Simulation summary

Calculations on a (001) slab of monoclinic Co1 Fe1 Ni1 in #10 (film 18.2 angstroms in thickness) with PBE yield a surface energy of 2.35 J/m².
Calculations on tetragonal Ag1 Ga1 Te2 in #122 with HSE06@PBE yield a calculated smallest direct gap of 1.109 eV. Experimentally, Ag1 Ga1 Te2 (I-42d) has a band gap of 1.15 eV.
With PBEsol+D3, we obtain for an atomically thin sheet of monoclinic ordered GaSe0.25S0.75 in #8 (2 ML) (remark: doubtful) an electron affinity of 3.76 eV.
With PBE, we obtain for a neutral Ge interstitial (Ge(i)) in β-Ge3N4 (simulation box of 28 atoms) (remark: doubtful: the moment doesn't fit the electron count, so bands are partly filled on this k-mesh) a net spin moment of the cell of 0.815 μB and a largest spin moment on one atom of 0.268 μB.
With rSCAN, we obtain for a (11-20) slab of trigonal Al1 Ga2 P2 Sb1 in #156 (film 8.1 angstroms in thickness) an ionization potential of 5.34 eV.
With LDA, we obtain for trigonal Co1 Cu1 Sn2 in #164 a density of states within about 0.2 eV of the Fermi level of 0.644 states/eV per atom and a mean Fermi velocity of 5.309 10⁵ m/s.
Calculations on a (11-20) slab of hexagonal ordered Si0.5Sn0.5 in #194 (film 7.6 angstroms in thickness) with PET-OMat-S (machine-learned potential) yield a surface energy of 0.58 J/m².
With LDA, we obtain for a sheet of 1T-PtSe2 in P-3m1 (3 layers) a work function of 4.95 eV.
Calculations on a neutral Ge monovacancy (VGe) (site 12 of 15) in trigonal ordered Si0.0625Ge0.9375 in #156 (Ge-rich limit, 48-atom supercell) with PBEsol (remark: doubtful) yield a defect formation energy of 2.19 eV.
Calculations on a (001) slab of tetragonal Cl1 H4 Rb5 in #139 (film 12.4 angstroms in thickness) with HSE06@PBE yield a calculated smallest direct gap of 3.626 eV.
With LDA, we obtain for monoclinic Al4 In1 N6 Sc1 in #8 a density of 4.222 g/cm³, a mean distance to the nearest neighbour of 1.912 Å, a lattice constant a of 11.76 Å, a lattice constant b of 3.209 Å, a lattice constant c of 7.536 Å and a β of the conventional cell of 103.3 °.
Calculations on tetragonal As1 Ba1 F1 Zn1 in #129 with HSE06@PBE yield a calculated band gap of 0.93 eV.
Calculations on the (11-20) surface of ScYAlN3 in P3m1 (7.9 Å film) with PBE yield an ionization potential of 3.10 eV.
Calculations on a (110) slab of tetragonal N2 Sc1 Y1 in #123 (film 11.7 angstroms in thickness) with PBEsol yield a mean distance to the nearest neighbour of 2.261 Å, a distance between the film's outermost nuclei of 9.454 Å and a shortest distance between two atoms of 2.144 Å.
Calculations on a (0001) slab of rhombohedral Au3 In1 O2 in #166 (film 13.5 angstroms in thickness) with PBEsol yield a surface energy of 0.13 J/m².
With PBEsol, we obtain for rhombohedral Mg2 Se3 Te1 Zn2 in #160 a mean electron mass of 0.11 electron masses.